Simulation summary

formula & space group & case & theory & result & lab value \\
\hline
Mg2Ni2Sn & Immm & - & r2SCAN & computed bandgap 0.00 eV & - \\
dipalladium silicide (Pd2Si) & I4/mmm & - & G0W0@r²SCAN & hot-electron lifetime at 2 eV (G0W0) 7.7 fs; inelastic mean free path of electrons at 2 eV from one-shot GW 9.0 nm; inelastic mean free path of electrons at 5 eV from one-shot GW 1.8 nm; quasihole lifetime at 2 eV from one-shot GW 14.1 fs; G0W0 hole inelastic mean free path at 2 eV 7.8 nm & - \\
MgZn2O3 & Imm2 & - & r2SCAN & hydrostatic piezoelectric coefficient d_h 0.2 pC/N; algebraically smallest principal piezoelectric strain constant under a polar-axis field -5.4 pC/N; largest shear piezoelectric strain constant 11.2 pC/N; max. thickness-shear k² 11.9 % & - \\
Y6Se2S3 & R-3m & - & r²SCAN+rVV10 & shear modulus 42 GPa; tensile modulus 107 GPa & - \\
lead bismuth oxyiodide (PbBiO2I) & I4mm & - & HSE06+D3 & computed bandgap 2.54 eV & PbBiO2I (alloy, I4/mmm): band gap = 2.2 eV (absorption edge in diffuse reflectance at ambient pressure) \\
tetragonal strontium nickel molybdate & - & - & r²SCAN+U, with HSE06's ε∞ & highest phonon frequency at Γ with the non-analytical term correction 819 cm-1; greatest of the three principal refractive indices 2.18 & - \\
CaSc4Ge3O13 & P63 & - & r2SCAN & magnetic moment per atom 0.00 μB per atom & - \\
CrB-type tantalum monoboride(131) slab & - & - & r2SCAN & electron work function 3.72 eV & TaB (Cmcm): work function = 2.9 eV \\
Th2Cu2Sn & P4/mbm & - & r²SCAN+rVV10 & ρ_calc 10.51 g/cm^3; energy relative to the most stable decomposition products 13 meV atom⁻¹; energy of cohesion 5.27 eV per atom; density of states at the Fermi level 0.76 per eV per atom & - \\
Sc2NiSi & Amm2 & (001) surface, no spin & r²SCAN+rVV10 & specific surface energy 1.26 J m⁻² & - \\
vanadium hemicarbide (V2C) & P-3m1 & (01-12) surface plane & r2SCAN & electron work function 3.99 eV & - \\
BeHgGe2As4(103) slab & I-4 & - & r2SCAN & specific surface energy 0.66 J m⁻² & - \\
La5AlSi2O13 & Pm & - & r2SCAN & Debye-averaged speed of sound 3.56 km s⁻¹; longitudinal sound velocity along the fastest direction 6.74 km s⁻¹; slowest speed of sound in any crystal direction 3.01 km s⁻¹; polycrystalline acoustic impedance 33.4 MRayl; amorphous limit of the lattice thermal conductivity at 300 K from the Cahill model 1.02 W m-1 K-1 & - \\
Mg2Ge3O8 & C2/m & - & DD-r²SCANH with spin-orbit coupling & computed bandgap 6.96 eV & - \\
Sc2BiO & P4/nmm & - & r2SCAN & ρ_calc 6.49 g/cm^3; energy relative to the most stable decomposition products 426 meV atom⁻¹; energy of cohesion 4.93 eV per atom; density of states at the Fermi level 0.43 per eV per atom & - \\
PbTi2O6 & C2/m & - & harmonic phonons in HSE06 (as a correction to r²SCAN's) & HSE06 mean phonon frequency ⟨ω⟩ 370 cm-1; ZPE (HSE06) 68.9 meV atom⁻¹; phonon ω_min over cell-doubling q (HSE06, < 0 if imaginary) 54 cm-1; phonon ω_max (HSE06) 874 cm-1; one-dimensional root-mean-square displacement of titanium at 0 K (HSE06) 0.0384 Å; Ti mean force constant ⟨F⟩ from HSE06 367 N/m & - \\
Ca5CuO6 & C2/m & - & r²SCAN+U, with HSE06's ε∞ & static dielectric constant ε_0 21.7 & - \\
NdPtI & P-3m1 & - & r²SCAN+rVV10 & ρ_calc 8.25 g/cm^3; energy relative to the most stable decomposition products 26 meV atom⁻¹ & - \\
La2PtGe & Amm2 & - & r2SCAN & formation energy -1.10 eV per atom & - \\
VFe6Ge & P4/mmm & - & r2SCAN & bulk modulus B_0 137 GPa & - \\
Ag2ZnIn2S5 & Cm & - & r2SCAN & highest principal lattice thermal conductivity (LTC) at 300 K from an r2SCAN phonon BTE calculation 1.94 W m-1 K-1 & - \\
Mg2NiTa2O8 & C2/c & - & HSE06 & computed minimum vertical gap between the valence and conduction bands 5.24 eV; computed band gap including spin-orbit coupling 4.91 eV & - \\
Sr5NbN5 & Pbcm & - & r2SCAN & formation energy -1.09 eV per atom & - \\
Sm2(CN2)3 & C2/m & - & r2SCAN & ρ_calc 4.68 g/cm^3; energy relative to the most stable decomposition products -272 meV atom⁻¹ & - \\